First-principles data

Within vdW-DF-cx, monoclinic InLaRb2O4 [No. 10] (on the lattice of Rb2LaYO4) is found to have a hole mass (harmonic mean over directions) of 1.532 m_e. rhombohedral La8P3NS3 [No. 166] (+2% biaxial strain in the (10-10) plane) was studied in MS-PBEl, where its density of states within about 0.4 eV of the Fermi level equals 0.596 states/eV per atom. Within r2SCAN+rVV10, C8H6O4S2W [P-1] (at 2 GPa) is found to have a calculated band gap of 1.83 eV. BaPdRhGe2 [F222] (F222 order) was studied in MACE-MPA-0 (machine-learned potential) (remark: doubtful), where its energy relative to the I-4m2 order equals -13.25 meV/atom. ZrMn2Ga3 [P4/mmm] was studied in r2SCAN meta-GGA, where its net moment equals 0.00 μB per atom. Within HSE06 hybrid DFT, tetragonal Zn3CdO4 [No. 115] (-2.25% biaxial strain in the (001) plane, other dimensions held) is found to have a calculated smallest direct gap of 1.846 eV, a median energy of the optical transitions of 9.726 eV, an energy relative to the unstrained cell of 12.44 meV/atom and a mean in-plane stress, positive in tension of -6.792 GPa. In the lab, Zn3CdO4 (alloy, P63mc) shows a band gap of 2.46 eV (film, near-band-edge luminescence). monoclinic IrCe2Ge [No. 11] was studied in DFT (PBEsol), where its volume equals 22.6 Å³ per atom. Within r2SCAN meta-GGA, tetragonal Cu2CdI4 [No. 121] is found to have a mean electron mass of 0.26 electron masses. monoclinic SnSe [No. 11] (-1% uniaxial strain along [100]) was studied in rVV10 (remark: doubtful), where its mean electron mass equals 0.21 electron masses. monoclinic C12H4Cl4S4 [No. 14] (at 2 GPa) was studied in DFT-LDA, where its hole mass (harmonic mean over directions) equals 4.978 m_e. tetragonal UGeO4 [No. 141] was studied in DFT (PBEsol), where its lattice constant a equals 7.035 Å, its lattice constant c equals 6.523 Å, its density equals 7.708 g/cm³ and its mean distance to the nearest neighbour equals 1.849 Å. Within vdW-DF3-opt2, orthorhombic Zn4MgS4Se [No. 44] is found to have a mean electron mass of 0.16 electron masses. monoclinic LiSeAsS [No. 8] (+0.5% biaxial strain in the (100) plane) was studied in HSE06 hybrid DFT, where its longest distance from S to its first shell of neighbours equals 2.177 Å. Within DFT-LDA, monoclinic C4H4O2 [No. 4] (remark: doubtful) is found to have a hole mass (harmonic mean over directions) of 2.779 m_e. Within MACE-MPA-0 (machine-learned potential), orthorhombic NiCoRuV [No. 47] is found to have a volume of 12.1 Å³ per atom. hexagonal InScK2O4 [No. 187] (+1% biaxial strain in the (0001) plane) was studied in HSE06 hybrid DFT, where its volume equals 14.4 Å³ per atom. Mo4Cr3WMn4Ga4 [P-43m] (on the lattice of Mo4Cr3WMn4Al4) was studied in TM (remark: doubtful), where its net moment equals 0.51 μB per atom. Within MACE-MPA-0 (machine-learned potential), Hg2BeTe3 [I4/mmm] is found to have an elastic constant C44 of 9.23 GPa, a Poisson's ratio (Hill average) of 0.341, a longitudinal speed of sound in a polycrystal of 2.372 km/s, a transverse speed of sound in a polycrystal of 1.165 km/s and an elastic Debye temperature of 130.3 K. Within HSE06 hybrid DFT, ScHf2NbO8 [I-4m2] (on the lattice of AlHf2NbO8) is found to have a mean electron mass of 1.10 electron masses. Within r2SCAN meta-GGA, cubic Rh3Ru5 [No. 229] is found to have a volume of 14.4 Å³ per atom. Within r2SCAN meta-GGA, NaLi2AcSb2 [P-3m1] is found to have an energy of formation of -1.02 eV per atom. Sc2In2GaN5 [R3m] (at 10 GPa) was studied in DFT (PBEsol), where its calculated smallest direct gap equals 2.119 eV. Sr4NbSb3O14 [Cm] (+2% biaxial strain in the (001) plane) was studied in r2SCAN meta-GGA, where its calculated band gap equals 1.11 eV. Within OFR2, CaCrF6 [Fm-3m] is found to have a density of states within about 0.2 eV of the Fermi level of 0.920 states/eV per atom, a spin polarisation near the Fermi level of 100 % and a largest spin moment on one atom of 1.919 μB. monoclinic NiPt2Zr3 [No. 11] was studied in TM, where its calculated band gap equals 0.00 eV. rhombohedral Al3Ni2CoRu2 [No. 160] (+3% uniaxial strain along [1-100], other dimensions held) was studied in DFT (PBEsol), where its density of states within about 0.2 eV of the Fermi level equals 0.791 states/eV per atom, its spin polarisation near the Fermi level equals -51.37 %, its largest spin moment on one atom equals 1.736 μB, its energy relative to the unstrained cell equals 11.13 meV/atom and its uniaxial stress, positive in tension equals 9.248 GPa. Within r2SCAN+D3(BJ), monoclinic W4Se5Te3 [No. 8] (+3.6% uniaxial strain along [010], other dimensions held) is found to have a calculated smallest direct gap of 1.006 eV. orthorhombic InV3 [No. 63] (on the lattice of V3Al) was studied in DFT (PBEsol), where its density of states within about 0.2 eV of the Fermi level equals 0.775 states/eV per atom, its shear modulus (Hill average) equals 80.09 GPa, its Young's modulus (Hill average) equals 215.9 GPa, its Poisson's ratio (Hill average) equals 0.348, its longitudinal speed of sound in a polycrystal equals 6.447 km/s and its transverse speed of sound in a polycrystal equals 3.114 km/s. CBr4 phase II (at 4 GPa) was studied in HSE06+D3(BJ), where its mean electron mass equals 1.56 electron masses. U3Si [I4/mmm] (started as C2/m) was studied in MS-PBEl, where its volume equals 18.2 Å³ per atom. Experimentally, U3Si (Pm-3m) has a volume of 20.52 Å³/atom (diffraction). Within DFT (PBEsol), CeZnPO [R-3m] is found to have a density of states within about 0.2 eV of the Fermi level of 1.371 states/eV per atom, a spin polarisation near the Fermi level of 92.21 % and a largest spin moment on one atom of 0.842 μB. Within PET-MAD-S 1.6+D3(BJ) (machine-learned potential), tetragonal XeF4 [No. 87] (remark: without LO-TO splitting) is found to have a top optical phonon of 532 cm⁻¹.